First-principles data

At the PBE+D3(BJ) level, an atomically thin sheet of beta-GaSe (layer number N = 1) shows a calculated Eg of 2.1 eV. As measured, GaSe (P63/mmc) has a band gap of 2.3 eV (film, 3 layers, 77 K, scanning tunnelling spectroscopy).

According to MACE-MPA-0 (machine-learned potential), anti-Ruddlesden-Popper Sr4Sb2O has a second-order elastic constant C44 of 22.06 GPa, an isotropic Poisson ratio (VRH) of 0.234, a polycrystalline longitudinal sound velocity of 4.049 km s⁻¹, an aggregate shear-wave velocity VS of 2.386 km s⁻¹ and an elastic-constant Debye temperature TD of 250.7 K.

At the LDA level, BN in P-6m2 shows a CBM effective mass of 0.83 m0.

At the GGA-PBE level, Fe substituting for Ru in RuVF6Cl2 in Fm-3m (1 in 4) (remark: doubtful: the cells may be in different spin or electronic states, so their differences needn't come from the stated change) shows a substitutional energy of -3.5 eV.

According to LDA, the HfSiSe(100) surface in P4/nmm (film 7.2 angstroms in thickness) has an E_vac − E_VBM of 4.9 eV.

At the HSE06@PBE level, the HfZrO4(001) surface in P2_1/c (film 10.7 angstroms in thickness) shows a calculated lowest direct bandgap of 5.416 eV.

At the GFN1-xTB (tight binding) level, AlGa3PAs2Sb in Cm shows a B0 of 61 GPa.

According to GGA-PBE, the IrRh2(11-20) surface in P-3m1 (film 4.1 angstroms in thickness) has a surface formation energy of 2.5 J m⁻².

At the GGA-PBEsol level, the SnPbS2(110) surface in P4/mmm (film 5.8 angstroms in thickness) shows a calculated lowest direct bandgap of 1.305 eV.

At the PET-MAD-S 1.6+D3(BJ) (machine-learned potential) level, an atomically thin sheet of Re3Se4Cl in P-1 (layer number N = 1) shows a ΔHf of -0.5 eV per atom.

At the GGA-PBE level, chalcopyrite CdSiAs2 shows a calculated lowest direct bandgap of 0.383 eV. In the lab, it shows a band gap of 1.6 eV (chalcopyrite, 298 K).

According to GGA-PBEsol, the Hf2ZrCN2(10-10) surface in P-3m1 (film 8.4 angstroms in thickness) has a WF of 3.5 eV.